Simulation summary

According to GGA-PBEsol, HfSiC2 (space group R3m) (+1% uniaxial strain along [0001]) (remark: doubtful) has an average electron effective mass of 0.43 m0. At the SevenNet-0 (machine-learned potential) level, BeF₂ (space group P6₂22) shows a volume per atom of 12 Å^3/atom. Experiment gives BeF2 (P6222) a volume of 12.43 Å³/atom (diffraction). At the GGA-PBEsol level, TiWC₂ (space group P6̄m2) (on the lattice of WMoC2) shows a mean NN distance of 2.177 Å and a ⟨dNN⟩ (Ti site, 6-fold coordination) of 2.204 Å. At the GGA-PBEsol level, B20 GaPt shows a density of states N(E) averaged over approximately EF ± 0.2 eV of 0.207 states/eV per atom, a Voigt–Reuss–Hill shear modulus of 61.12 GPa, a VRH Young's modulus of 166.1 GPa, a single-crystal elastic constant C11 of 277.5 GPa, a single-crystal elastic constant C12 of 154.8 GPa and a single-crystal elastic constant C44 of 60.96 GPa. According to GGA-PBEsol, BeSO₄ (space group I4̄) has an average electron effective mass of 0.61 m0. At the GGA-PBEsol level, hcp La (space group P63/mmc) (-2.25% biaxial strain in the (10-10) plane, other dimensions held) (remark: doubtful) shows a mean Fermi velocity ⟨vF⟩ of 3.544 10⁵ m/s. At the GGA-PBEsol level, Al₂GaP₃ (space group I4̄m2) (-0.8% uniaxial strain along [001]) shows a volume per atom of 20 Å^3/atom. At the PET-OMAD-S (machine-learned potential) level, Al₂Os (space group I4/mmm) shows a volume per atom of 14 Å^3/atom.